DFT results

ordered VSe1.5Te0.5 (P-6m2, #187); r2SCAN+D3(BJ) (remark: without LO-TO splitting); maximum zone-center phonon frequency (no LO-TO splitting): 346 cm⁻¹
MoS3SeV (P3m1, #156); PBEsol+SOC; average DOS within approximately ±0.2 eV of the Fermi level: 0.363 states/eV per atom; maximum local spin moment: 0.676 μB; largest absolute orbital contribution to an atom's magnetic moment: 0.001 μB
gallium arsenide, +2.4% [111] uniaxial strain; HSE06; volume: 23.2 Å³/atom; vs measured: unstrained GaAs (F-43m): volume 22.59 Å³/atom (diffraction)
GeIrTi (F-43m, #216); PBEsol; average DOS within approximately ±0.4 eV of the Fermi level: 1.106 states/eV per atom
AlCuGa (P4/nmm, #129); mBEEF; heat of formation: -0.19 eV/atom
CrSb8W3 (P422, #89); HSE06 (remark: not the ground state); calculated bandgap: 0.00 eV
AsSTa (P21/c, #14); SevenNet-0 (machine-learned potential) (remark: doubtful: it relaxed to a cell whose proportions differ from the given one's by over 8%); volume: 17.8 Å³/atom
potassium silanide (P21/m, #11); LDA; heat of formation: -0.23 eV/atom